Calculated properties

chalcopyrite magnesium germanium arsenide, zinc dopant on a magnesium site, 1 in every 8 substituted; PET-MAD-S 1.6 (machine-learned potential); substitutional energy 0.65 eV
CaF2 (Fm-3m), Gd substituting for Ca, 1 in 8; GGA-PBEsol; a 5.470 Å; ⟨dNN⟩ (dopant site, 8-fold coordination) 2.379 Å; change in cell volume per atom 2.782 %
Mg2HfSnO6 (R3), Zr substituting for Hf, 1 in 4; GGA-PBEsol; substitutional energy 0.21 eV
hexagonal lutetium trihydride, hafnium dopant on a lutetium site, 1 in every 6 substituted; vdW-DF-C09 (remark: doubtful: it includes the strain energy of another functional's geometry); substitutional energy 0.93 eV
AlScBa3O6 (Cmcm, No. 63); GGA-PBEsol; average volume per atom 15.5 Å^3/atom
SnSSe(001) surface (F-43m, No. 216), d_slab = 10.6 Å; HSE; avg. NN distance rNN 2.570 Å; height difference between the highest and lowest nuclei in the film 8.498 Å; separation of the closest pair of atoms 2.484 Å
MnSbTe (P3m1, No. 156); r2SCAN+rVV10; magnetic moment 0.96 μ_B/atom
OsK2RbO4(100) surface (I-4m2, No. 119), d_slab = 12.7 Å; HSE; ionization potential 4.26 eV
gupeiite (triiron silicide); GGA-PBEsol; elastic constant C44 163.7 GPa; maximum site-projected spin moment 2.485 μ_B; νH 0.289; longitudinal acoustic velocity (polycrystalline average) 6.989 km/s; vt (polycrystal) 3.810 km/s; elastic Debye temperature θD 576.6 K [experiment: C44 = 135 GPa (single crystal, 293 K, ultrasonic), ordered moment = 1.35 μB (DO3 ordered, for Fe, polarized neutron diffraction), Debye temperature = 501 K (from elastic constants at 0 K)]
Mo2WTaSe8 (Cm, No. 8), bismuth dopant on a molybdenum site (site 1 of 2), 1 in every 4 substituted; TM (remark: doubtful: it includes the strain energy of another functional's geometry); substitutional energy 4.73 eV
Ga2ZnCu2Se2S3 (Cm, No. 8); r²SCAN; average distance between S and its 4 nearest neighbours 2.307 Å; average distance between Se and its 4 nearest neighbours 2.426 Å
AgRhCa6Sr2 (Fm-3m, No. 225); r²SCAN; density of states within about 0.4 eV of the Fermi energy 0.754 states/eV per atom
TiCuAl2 (R-3m), (11-20) surface, 5.6 Å film; HISS; vacuum work function 3.98 eV
Ir4Rh3 (I4/mmm), (001) surface, 13.3 Å film; r²SCAN; vacuum work function 4.96 eV
NiCo2Fe4Mn (I4/mmm, No. 139); r²SCAN; density of states within about 0.4 eV of the Fermi energy 0.635 states/eV per atom; electron spin polarization in an energy window around EF -46.20 %; maximum site-projected spin moment 3.002 μ_B
Nb5SiAs2 (C2/c, No. 15), neutral niobium antisite on the arsenic site, supercell of 32 atoms; r²SCAN; mean radial displacement of the defect's first coordination shell (positive outward) 0.043 Å; maximum atomic displacement in the host lattice 0.177 Å
Ni3Sb (Pm-3n, No. 223), bismuth dopant on an antimony site, 1 in every 8 substituted; r²SCAN; a 4.696 Å
MoSSe (R3m), sheet, 2 layers; rVV10; electron effective mass 0.54 m_e
Pb4MgS4Se (Imm2, No. 44); DFT-LDA; average volume per atom 24.5 Å^3/atom
ordered Ga0.2Al0.8P0.4Sb0.6 (Cm, No. 8); r²SCAN; average volume per atom 25.4 Å^3/atom
Zr4Mg5(100) surface (I4/mmm, No. 139), d_slab = 9.8 Å; rMS-RPBEl; calculated E_gap 0.00 eV
ordered IrIn0.5Ga0.5 (P4/mmm, No. 123); OFR2; density of states within about 0.2 eV of the Fermi energy 0.311 states/eV per atom; mean magnitude of the group velocity on the Fermi surface 7.766 10⁵ m/s
ordered Ga0.5Al0.5As0.5Sb0.5 (P3m1, No. 156), neutral gallium antisite on the antimony site (next to 4 Ga), supercell size: 36 atoms, reference: pure elements; r2SCAN+rVV10 (remark: doubtful: it includes the strain energy of another functional's geometry); defect formation enthalpy ΔHf 1.16 eV
Ga2Al2N2PSb (Amm2, No. 38); PET-OMat-S (machine-learned potential); mixing enthalpy with respect to Amm2 Ga4N2PSb and Amm2 Al4N2PSb 7.866 meV/atom